Calculated properties

La2CuAu3Sn4 [P-4m2] by PBEsol -> ΔH_f -0.62 eV per atom
CsPH [P1] by HSE06 -> ΔH_f -0.39 eV per atom
Ti₃S₄SeTe [P3m1] by rev-vdW-DF2 -> ΔH_f -1.28 eV per atom
PbSeS [P4/mbm] by LAK (remark: doubtful: it includes the strain energy of another functional's geometry) -> ΔH_f -0.45 eV per atom
Cd₃STe₂ [P1] by PBEsol -> ΔH_f -0.35 eV per atom
Al2B5N4P3 [Imm2] by OFR2 -> ΔH_f -0.41 eV per atom
CaAg₂ intermetallic [P6/mmm] by mBEEF -> ΔH_f -0.34 eV per atom; vs experiment: CaAg2 (Imma): formation enthalpy = -72 kJ/mol (by solution calorimetry)
Y₃Fe₂Au intermetallic [P4/mmm] by PET-OMat-S (machine-learned potential) -> ΔH_f -0.17 eV per atom
Nb₁₀PdPt intermetallic [C2/m] by r2SCAN -> ΔH_f -0.19 eV per atom
Ni₅CuGe₂ (nickel copper germanide) [R-3m] by PET-OMat-S (machine-learned potential) -> ΔH_f -0.20 eV per atom
SnGe₃Se₃Te [Amm2] by vdW-DF-C09 (remark: doubtful: it includes the strain energy of another functional's geometry) -> ΔH_f -0.30 eV per atom
anatase hafnium(IV) oxide by HSE06 (remark: doubtful: it includes the strain energy of another functional's geometry) -> ΔH_f -3.75 eV per atom; vs experiment: HfO2 (monoclinic, P21/c): formation enthalpy = -1144.7 kJ/mol (298 K)
Cd₂MoWO₈ (cadmium molybdenum tungsten oxide) [I-4] by HSE06 -> ΔH_f -1.80 eV per atom
Mo₂S₂SeTe, isolated sheet by HSE06 (remark: doubtful: it includes the strain energy of another functional's geometry) -> ΔH_f -0.72 eV per atom
HfPtIn intermetallic [P-62m] by MACE-MPA-0 (machine-learned potential) -> ΔH_f -0.73 eV per atom
MgIn2S4 [R-3m] by vdW-DF3-opt2 -> ΔH_f -0.94 eV per atom